* tetragonal copper magnesium gallium selenide (CuMg₂GaSe₄) (I4̄): HSE06 calculated Eg^dir 2.21 eV
* triclinic CdGe₂O₅ (P1̄): r2SCAN+rVV10 shear modulus 68 GPa, Young's modulus 177 GPa
* cubic intermetallic Ta₂WRu (Fm3̄m): linear response in PBEsol, with spin-orbit coupling electron-phonon coupling constant λ including spin-orbit coupling 0.12
* orpiment (As2S3) (P21/c): r2SCAN+rVV10, over all directions CBM effective mass 1.52 m₀
* D022 NbPd₃: r2SCAN shear modulus 86 GPa, Young's modulus 229 GPa
* orthorhombic zirconium titanium carbide (Zr₂TiC₃) (Immm), spin-orbit: if heavy: r2SCAN with the coupling to phonons r2SCAN electronic specific heat coefficient γ, including any spin-orbit correction 2.37 mJ/(mol K²)
* orthorhombic vanadium gallium carbide (V₅GaC₂) (Immm): LDA reflectivity at 58.4 nm (TDDFT) 17.7 %, reflectivity at 30.4 nm (TDDFT) 0.70 %, TDDFT absorption depth at 58.4 nm 9.0 nm, TDDFT absorption depth at 30.4 nm 14.4 nm
* Ca4Al2Si2O11 (C2): r2SCAN+rVV10 aa component of the lattice thermal conductivity tensor at room temperature (BTE with r2SCAN force constants) 4.00 W/(m·K), b-axis lattice thermal conductivity at room temperature from the Boltzmann transport equation with r2SCAN 3.35 W/(m·K), lattice thermal conductivity along [001] at room temperature obtained by solving the BTE with r2SCAN force constants 3.86 W/(m·K), thermal-conductivity-weighted median phonon mean free path at room temperature from r2SCAN BTE calculations 10.5 nm, isotope-pure κph at room temperature, averaged over directions (BTE, r2SCAN) 3.71 W/(m·K), τ_4ph⁻¹/τ_tot⁻¹ for heat-carrying modes (r2SCAN-BTE, T = 300 K) 12.5 %
* orthorhombic intermetallic Na₅Bi₂ (Ibam): r2SCAN calculated band-gap energy 0.00 eV
* hexagonal Hf₂CSb (P6₃/mmc): r2SCAN+rVV10 ΔEf -0.86 eV per atom
* Sc3VO6 (Ia-3), gap: own, wavelength: 589, thickness: 50: r2SCAN+U with independent particles and r2SCAN+U's gap spread in the absorption edge across light polarizations 0.00 eV, absorption coefficient at 589 nm 0.00 per μm, theoretical maximum solar cell efficiency for a film 50 nm thick 0.8 %, ion-clamped dielectric constant within the independent-particle approximation (IPA) 4.54
* tetragonal intermetallic ScSn₂ (I4₁/amd): r2SCAN ΔEf -0.47 eV per atom
* orthorhombic Ag₂CrO₄ (silver chromate) (Pnma): HSE06 calculated band-gap energy 2.39 eV [experiment: band gap = 1.76 eV (orthorhombic, powder, UV-vis diffuse reflectance)]
* cubic lanthanum bismuth oxide (La₂Bi₂O₇) (Fd3̄m): r2SCAN (remark: the magnetic order is undecided) maximum on-site magnetic moment 0.05 μ_B, volume magnetization μ0M 0.03 T, Fermi-level spin polarization magnitude 33 %
* monoclinic Zn₃SeS₂ (Cc), temperature: 300, mass of: S, mass: 79.0: Boltzmann equation in r2SCAN, with S's mass set to 79 four-phonon contribution to the total scattering rate of heat-carrying phonons at room temperature with one element's mass modified (BTE, r2SCAN) 15.1 %, κ-weighted median phonon MFP at room temperature with mass substitution on one element (Boltzmann transport, r2SCAN meta-GGA) 119.1 nm, BTE-calculated LTC along the a axis at room temperature using r2SCAN with one element assigned a different mass 19.72 W/(m·K), κL along b at room temperature (r2SCAN, phonon BTE, modified mass for one element) 18.00 W/(m·K), phonon thermal conductivity in the c direction at room temperature from the BTE with r2SCAN force constants and one element assigned a different mass 19.44 W/(m·K)
* B2 FeCo: r2SCAN, quasi-harmonic to first order mean linear thermal expansion coefficient at room temperature from r2SCAN 7.99 ppm/K, mean linear CTE (300–1000 K, r2SCAN) 8.5 ppm/K, average Grüneisen parameter at room temperature (r2SCAN) 1.43, r2SCAN thermal pressure coefficient at room temperature 4.70 MPa/K
* trigonal Sc₃AsS₂ (P3̄m1): r2SCAN cell volume per atom 18.6 Å^3/atom
* orthorhombic holmium thallium antimonide (Ho₅Tl₂Sb₂) (Cmce): r2SCAN CIELAB a* − b* 3.7
* trigonal NiSnCl₆ (nickel hexachlorostannate) (P3̄1c): r2SCAN+rVV10 thermal-conductivity-weighted median phonon mean free path at room temperature from r2SCAN BTE calculations 28.0 nm, τ_4ph⁻¹/τ_tot⁻¹ for heat-carrying modes (r2SCAN-BTE, T = 300 K) 7.9 %
* hexagonal AcN (actinium nitride) (P6₃mc), temperature: 300, mass of: N, mass: 111.0: Boltzmann equation in the hybrid HSE06, with N's mass set to 111 average lattice thermal conductivity at room temperature from the Boltzmann transport equation (HSE06, mass of one element changed) 10.44 W/(m·K), largest principal value of the HSE06 BTE lattice thermal conductivity tensor at room temperature after mass substitution on one element 11.79 W/(m·K), lattice thermal conductivity along the least conductive direction at room temperature (BTE, HSE06, atomic mass of one element changed) 9.77 W/(m·K), HSE06 BTE anisotropy factor of κ_lat (max/min over directions) at room temperature with the mass of one atomic species changed 1.21, average κL without isotope scattering at room temperature (HSE06 BTE, one element's mass modified) 10.45 W/(m·K), mean frequency-normalised phonon broadening at room temperature from HSE06 Boltzmann transport with one element's atomic mass artificially changed 1.06 %
* monoclinic Cu₃AsSe₃S (221) surface (Cm): r2SCAN surface energy σ 0.29 J/m2
* RhPSe (P213): r2SCAN+rVV10 theoretical density 7.21 g/cm^3, decomposition energy ΔEd (compound minus competing phases) 19 meV atom⁻¹, cohesive energy 4.76 eV per atom [experiment: density = 7.26 g/cm³ (pyrite type, 298 K, ordered, X-ray density)]
* monoclinic Cd₂Zn₂Te₃Se (C2): r2SCANh magnetic moment 0.00 Bohr magnetons per atom
* LiMg6 (R-3), (14-50) surface: r2SCAN work function φ 3.83 eV